Calculated properties

Compound & Space group & experiment & Method & Remark & Highest optical phonon frequency at Γ [cm⁻¹] \\
\hline
CuZnF4 & Cmmm, no. 65 & - & r²SCAN & has imaginary modes; without LO-TO splitting & 539 \\
Sr3CaF8 & I4/mmm, no. 139 & - & r²SCAN & without LO-TO splitting & 366 \\
pyrargyrite (Ag3SbS3) & R3c & highest zone-centre phonon = 322 cm⁻¹ (powder, 77 K, infrared absorption) & r²SCAN & without LO-TO splitting & 335 \\
Remeika phase La3Ru4Sn13 & - & - & r²SCAN & has imaginary modes; without LO-TO splitting & 219 \\
Na2Si2O5 & P21/c & - & r²SCAN & without LO-TO splitting & 1162 \\
V4SiTe8 & F-43m, no. 216 & - & r²SCAN+rVV10 & has imaginary modes; without LO-TO splitting & 303 \\
KMgAsO4·6H2O & Pmn21 & - & r²SCAN+rVV10 & has imaginary modes; without LO-TO splitting & 3791 \\
Sr5(BO3)3F & Pnma, no. 62 & - & r²SCAN & without LO-TO splitting & 1327 \\
La10S19 & P4_2/n, no. 86 & - & r²SCAN & without LO-TO splitting & 415 \\
Ba4Ti3O10 & Fmm2, no. 42 & - & r²SCAN & without LO-TO splitting & 652 \\
Cs3AgF7 & P4/mbm & - & r²SCAN & has imaginary modes; without LO-TO splitting & 613 \\
half-Heusler DyPdBi & - & - & r²SCAN & without LO-TO splitting & 138 \\
Ba2Ag2NiO2Se2 & I4/mmm & - & r²SCAN & has imaginary modes; without LO-TO splitting & 359 \\
Nd3RuO7 & Amm2, no. 38 & - & r²SCAN & without LO-TO splitting & 735 \\
BaCr5S8 & C2/m, no. 12 & - & r²SCAN & has imaginary modes; without LO-TO splitting & 375 \\
Ca2CuAlO5 & Ima2, no. 46 & - & r²SCAN & without LO-TO splitting & 774 \\
Li3BP2O8 & P-1, no. 2 & - & r²SCAN & without LO-TO splitting & 1206 \\
RbHTeOF4 & C2/c & - & r²SCAN & without LO-TO splitting & 3392 \\
Zn2GeSiAs4 & I-4, no. 82 & - & r²SCAN & without LO-TO splitting & 384 \\
BeAl2S4 & I-42m & - & r²SCAN & without LO-TO splitting & 530 \\
Ge5Te4Se & I4/mmm, no. 139 & - & r²SCAN+rVV10 & has imaginary modes; without LO-TO splitting & 159 \\
ScAl2F9 & P-3m1, no. 164 & - & r²SCAN & without LO-TO splitting & 738 \\
La4MnSi3O13 & P6_3, no. 173 & - & r²SCAN+U & without LO-TO splitting & 1016 \\
Ca3(BH4)3(BO3) & Cmc2_1, no. 36 & - & r²SCAN & without LO-TO splitting & 2495 \\
Zn2NF & Pna21 & - & r²SCAN & without LO-TO splitting & 772 \\
NaAg(NO2)2 & Fdd2, no. 43 & - & r²SCAN & without LO-TO splitting & 1346 \\
AgWAsO6 & P-31c, no. 163 & - & r²SCAN & has imaginary modes; without LO-TO splitting & 796 \\
Ba2SnTe2S2 & P2_1/m, no. 11 & - & r²SCAN+rVV10 & without LO-TO splitting & 353 \\
TlV3O6(SeO3)2 & P6_3, no. 173 & - & r²SCAN+rVV10 & without LO-TO splitting & 971 \\
BiCuSe2 & Pnma, no. 62 & - & r²SCAN+rVV10 & without LO-TO splitting & 210 \\
Ba2Zr7O16 & R-3, no. 148 & - & r²SCAN & without LO-TO splitting & 758 \\
In2Se5 & C2/m, no. 12 & - & r²SCAN+rVV10 & has imaginary modes; without LO-TO splitting & 255 \\